Simulation summary

[PBE] HfWN₂ [P6̄m2, hexagonal]: electronic DOS in a window of about ±0.2 eV centered on the Fermi energy = 0.234 states/eV per atom, ⟨vF⟩ = 2.825 10⁵ m/s, Hill shear modulus = 154.2 GPa, Hill-averaged Young's modulus = 392.2 GPa, elastic tensor component C11 = 542.3 GPa, elastic tensor component C12 = 194.9 GPa
[AM05] rhenium ditelluride, free-standing 2D crystal: electronic DOS in a window of about ±0.2 eV centered on the Fermi energy = 0.793 states/eV per atom
[PBE] half-Heusler NiMnSb [F-43m]: electronic DOS in a window of about ±0.2 eV centered on the Fermi energy = 0.247 states/eV per atom, ⟨vF⟩ = 8.035 10⁵ m/s, spin polarization ratio near the Fermi energy = 96.44 %, maximum local spin moment = 3.592 Bohr magnetons, Hill shear modulus = 48.98 GPa, Hill-averaged Young's modulus = 127.0 GPa; vs lab value: ordered moment 3.79 μB (for Mn, 15 K, polarized neutron scattering)
[PBEsol] TaRuCoAl [P4mm, tetragonal], under 6 GPa pressure: electronic DOS in a window of about ±0.2 eV centered on the Fermi energy = 0.569 states/eV per atom, ⟨vF⟩ = 3.374 10⁵ m/s
[PW91] SrHg [Pm3̄m, cubic]: electronic DOS in a window of about ±0.2 eV centered on the Fermi energy = 0.689 states/eV per atom, ⟨vF⟩ = 6.017 10⁵ m/s
[revTPSS] RuTaCN [P6₃mc, hexagonal] (remark: doubtful: the result may owe much to the strain of another method's geometry): electronic DOS in a window of about ±0.2 eV centered on the Fermi energy = 0.217 states/eV per atom
[WC] ordered TiSi₀.₅Ge₀.₅ [P2/m, monoclinic]: electronic DOS in a window of about ±0.2 eV centered on the Fermi energy = 0.558 states/eV per atom
[PBE] rocksalt erbium antimonide [Fm3̄m, cubic], +2% (111) biaxial strain: electronic DOS in a window of about ±0.2 eV centered on the Fermi energy = 2.244 states/eV per atom, ⟨vF⟩ = 1.126 10⁵ m/s, spin polarization ratio near the Fermi energy = -78.79 %, maximum local spin moment = 2.602 Bohr magnetons, strain energy Es = -107.5 meV atom⁻¹, avg. in-plane stress (+ = tension) = 1.097 GPa; vs lab value: unstrained ErSb (Fm-3m): ordered moment 7 μB (for Er)
[PBE] ordered Ir₂Si₀.₅Ge₀.₅ [P6̄m2, hexagonal]: electronic DOS in a window of about ±0.2 eV centered on the Fermi energy = 0.489 states/eV per atom
[r²SCAN+rVV10] Mo₂ReS₆ [P3m1, trigonal], under 2 GPa pressure: electronic DOS in a window of about ±0.2 eV centered on the Fermi energy = 0.275 states/eV per atom, spin polarization ratio near the Fermi energy = 56.61 %
[r²SCAN+rVV10] AgIn₂ [R3̄m, rhombohedral]: electronic DOS in a window of about ±0.2 eV centered on the Fermi energy = 0.361 states/eV per atom, ⟨vF⟩ = 12.00 10⁵ m/s
[LDA] Fe₂CoPt₅Ni₂ [P4mm, tetragonal], +1% (100) biaxial strain: electronic DOS in a window of about ±0.2 eV centered on the Fermi energy = 1.136 states/eV per atom, spin polarization ratio near the Fermi energy = -46.42 %, maximum local spin moment = 2.931 Bohr magnetons
[r2SCAN] Ru2NiAl [Fm-3m], at 6 GPa: electronic DOS in a window of about ±0.2 eV centered on the Fermi energy = 1.053 states/eV per atom, ⟨vF⟩ = 2.931 10⁵ m/s
[MS2] PbGe [F-43m]: electronic DOS in a window of about ±0.2 eV centered on the Fermi energy = 0.168 states/eV per atom, ⟨vF⟩ = 8.171 10⁵ m/s
[revPBE] BaTiGe [P4/nmm, tetragonal], +1.6% (001) biaxial strain, out-of-plane dimension fixed: electronic DOS in a window of about ±0.2 eV centered on the Fermi energy = 1.169 states/eV per atom
[PBE] Ba₂RuSnO₆ [Fm3̄m, cubic]: electronic DOS in a window of about ±0.2 eV centered on the Fermi energy = 0.486 states/eV per atom, spin polarization ratio near the Fermi energy = -86.56 %, maximum local spin moment = 1.482 Bohr magnetons
[PBEsol] Na2AgF4 [Cmmm] (remark: doubtful: the average over energy may be far from the value at the Fermi level itself, and can even change the other way): electronic DOS in a window of about ±0.2 eV centered on the Fermi energy = 0.760 states/eV per atom
[PBEsol] molybdenum ditelluride, free-standing 2D crystal: electronic DOS in a window of about ±0.2 eV centered on the Fermi energy = 0.249 states/eV per atom
[r2SCAN] MnFeCo₃Pt₃ [R3̄m, rhombohedral]: electronic DOS in a window of about ±0.2 eV centered on the Fermi energy = 0.705 states/eV per atom, spin polarization ratio near the Fermi energy = -51.72 %, maximum local spin moment = 3.626 Bohr magnetons
[r²SCAN+rVV10] LiPbN [P4₂/mmc, tetragonal], under 1.5 GPa pressure: electronic DOS in a window of about ±0.2 eV centered on the Fermi energy = 0.219 states/eV per atom
[r2SCAN] ZrS [P4/nmm], +2% biaxial strain in the (100) plane: electronic DOS in a window of about ±0.2 eV centered on the Fermi energy = 0.622 states/eV per atom, ⟨vF⟩ = 4.843 10⁵ m/s, strain energy Es = 5.403 meV atom⁻¹, avg. in-plane stress (+ = tension) = 2.393 GPa
[PBE] PdNiGe [P3m1, trigonal], +0.8% (0001) biaxial strain: electronic DOS in a window of about ±0.2 eV centered on the Fermi energy = 0.532 states/eV per atom, strain energy Es = 0.720 meV atom⁻¹, avg. in-plane stress (+ = tension) = 1.015 GPa
[LDA] TiZrCN [P4/mmm], +3% uniaxial strain along [100]: electronic DOS in a window of about ±0.2 eV centered on the Fermi energy = 0.327 states/eV per atom, ⟨vF⟩ = 6.135 10⁵ m/s, strain energy Es = 12.03 meV atom⁻¹, uniaxial stress (tension positive) = 11.91 GPa
[PBE] TaTi₃Si₄ [Pmmm, orthorhombic], ε_[001] = -2%, uniaxial: electronic DOS in a window of about ±0.2 eV centered on the Fermi energy = 0.598 states/eV per atom
[PBE+D3(BJ)] VPtTe₄ [C2/m, monoclinic]: electronic DOS in a window of about ±0.2 eV centered on the Fermi energy = 0.543 states/eV per atom, spin polarization ratio near the Fermi energy = 43.16 %, maximum local spin moment = 1.448 Bohr magnetons
[PBEsol] HfMoSe₅ [I4mm, tetragonal], under 2 GPa pressure: electronic DOS in a window of about ±0.2 eV centered on the Fermi energy = 0.602 states/eV per atom
[WC] SbGaN₂ [P4̄m2, tetragonal]: electronic DOS in a window of about ±0.2 eV centered on the Fermi energy = 0.383 states/eV per atom, ⟨vF⟩ = 4.155 10⁵ m/s
[LDA (VWN)] In₂SbBi [P4mm, tetragonal], +2.4% (110) biaxial strain (remark: doubtful): electronic DOS in a window of about ±0.2 eV centered on the Fermi energy = 0.316 states/eV per atom
[PW91] AuNi₃Sn₄ [P2/m, monoclinic]: electronic DOS in a window of about ±0.2 eV centered on the Fermi energy = 0.548 states/eV per atom
[r2SCAN] Bi₂RuAlO₆ [P4/mmm, tetragonal], constrained to the Bi₂RuFeO₆ lattice: electronic DOS in a window of about ±0.2 eV centered on the Fermi energy = 0.381 states/eV per atom
[PBEsol] NiPdGeSi [Pmn2₁, orthorhombic]: electronic DOS in a window of about ±0.2 eV centered on the Fermi energy = 0.298 states/eV per atom
[SCAN] Hf₄CSb₄ [I4/mmm, tetragonal]: electronic DOS in a window of about ±0.2 eV centered on the Fermi energy = 0.800 states/eV per atom